- BeZn₃TeS₃ (Imm2), Cm order with 42% unlike pairs: LDA+U mean electron mass 0.26 m_e
- Cd4SSe2Te (P-4m2): PBEsol lattice constant a 4.347 Å, lattice constant c 12.16 Å, density 5.546 g/cm³, mean distance to the nearest neighbour 2.627 Å
- C₁₈H₄F₄N₄S₄ (P1̄): r2SCAN+rVV10 computed smallest direct gap 1.637 eV
- lithium tin lead oxide Li₈SnPbO₈ (Amm2): MACE-MPA-0 (machine-learned potential) bulk modulus 73 GPa
- Ba-Rh-Pd-Sn compound Ba₂RhPdSn₄ (Amm2), at 6 GPa: r²SCAN lattice constant a 7.547 Å, lattice constant b 4.353 Å, lattice constant c 12.15 Å, density 7.977 g/cm³, mean distance to the nearest neighbour 2.848 Å, shortest distance from Sn to its first shell of neighbours 2.700 Å
- lithium thallium titanium fluoride LiTlTiF₆ (P312), -1.5% biaxial strain in the (0001) plane: HSE06 volume 16 Å³/atom
- Pr₂Fe₂O₃Se₂ (I4/mmm), -1.5% biaxial strain in the (001) plane: PBEsol lattice constant a 3.879 Å, lattice constant c 18.14 Å, density 7.295 g/cm³, mean distance to the nearest neighbour 2.249 Å, shortest distance from Pr to its first shell of neighbours 2.294 Å, longest distance from Pr to its first shell of neighbours 2.294 Å; vs experiment: unstrained Pr2Fe2O3Se2 (I4/mmm): a = 4.045 Å
- MgCd3SeTe3 (R3m): LDA computed band gap 0.8 eV
- tungsten silicide WSi₂ (Pnma): PBEsol energy of formation -0.4 eV/atom; vs experiment: WSi2 (tetragonal, I4/mmm): formation enthalpy -0.324 eV/atom
- zinc lead mercury sulfide Zn₃PbHg₂S₆ (P1): AM05 computed band gap 1.0 eV
- Ti3NbCoAl5 (P4mm), -3% uniaxial strain along [001], other dimensions held: r²SCAN density of states within about 0.2 eV of the Fermi level 0.710 states/eV per atom
- TiMoCu4Ag2 (P-4m2): r²SCAN net moment 0.6 μB/atom
- Sr4Pt3P (Pmm2): rMS-RPBEl density of states within about 0.2 eV of the Fermi level 0.298 states/eV per atom
- orthorhombic CuGeO₃: OFR2 (remark: doubtful: the run may have ended in a false, metastable or unconverged electronic or spin state) density of states within about 0.2 eV of the Fermi level 0.554 states/eV per atom, largest spin moment on one atom 0.000 μB
- zinc tantalum niobium antimonide ZnTaNbSb₃ (I2₁2₁2₁): r²SCAN volume 20 Å³/atom
- Mg₃Hg₃Se₅Te (P3m1): LDA (remark: doubtful: it includes the strain energy of another functional's geometry) energy of formation -0.7 eV/atom
- Fe-Pb compound Fe₅Pb (P3̄m1): PET-OMat-S (machine-learned potential) shear modulus (Hill average) 41.59 GPa, Young's modulus (Hill average) 110.7 GPa, elastic constant C11 206.7 GPa, elastic constant C12 87.81 GPa, elastic constant C13 63.60 GPa, elastic constant C33 156.9 GPa
- NbS (P-6m2), +1.5% uniaxial strain along [1-100]: HSE06 volume 15 Å³/atom; vs experiment: unstrained NbS (P-6m2): volume 15.55 Å³/atom (diffraction)
- Fe-Pd-Ni compound FePd₂Ni (P2/m), at 4 GPa: r2SCAN+SOC net moment 1.1 μB/atom
- Pb₃ZnSe₂Te₂ (Pmm2): r²SCAN shear modulus (Hill average) 17.84 GPa, Young's modulus (Hill average) 45.36 GPa, Poisson's ratio (Hill average) 0.271, longitudinal speed of sound in a polycrystal 2.786 km/s, transverse speed of sound in a polycrystal 1.560 km/s
- Cs-Cd-Bi compound CsCd₄Bi₃ (P4/mmm): PBEsol+D3(BJ) (remark: doubtful: it relaxed to a cell whose proportions differ from the given one's by over 8%) density of states within about 0.2 eV of the Fermi level 0.209 states/eV per atom
- Ca-Ni-Co compound Ca₄NiCo₃ (Pmm2): PBEsol computed band gap 0.0 eV
- In₃NAs₂ (Imm2): r²SCAN energy of formation -0.2 eV/atom
- ordered Hg₀.₄Mg₀.₆S₀.₂Se₀.₈ (R3m), +2.4% uniaxial strain along [0001]: r²SCAN computed band gap 0.5 eV
- Mn-Fe-Co compound MnFe₃Co (I4mm): HSE06 computed band gap 0.0 eV
- Ti-Cr compound Ti₈Cr (I4/mmm): HSE06 energy of formation 0.3 eV/atom
- tin silicide SnSi₅ (P3m1): PET-OMat-S (machine-learned potential) bulk modulus 74 GPa
- calcium lanthanum telluride Ca₃LaTe₄ (Cmmm): r²SCAN density 4.856 g/cm³, mean distance to the nearest neighbour 3.186 Å, lattice constant a 9.089 Å, lattice constant b 12.83 Å, lattice constant c 4.513 Å, mean distance from the Te site to its 6 nearest neighbours 3.204 Å
- Pd-Ni-Au compound PdNiAu₆ (I4/mmm): PET-OMat-S (machine-learned potential) volume 17 Å³/atom
- Al₄BPAs₄ (Imm2): PBE0 computed smallest direct gap 2.118 eV
- Ru-Rh-Ni-Al compound Ru₂RhNiAl₄ (P4mm): LDA volume 13 Å³/atom
- yttrium copper selenide Y₃CuSe₆ (P1̄), +1% uniaxial strain along [001]: HISS volume 25 Å³/atom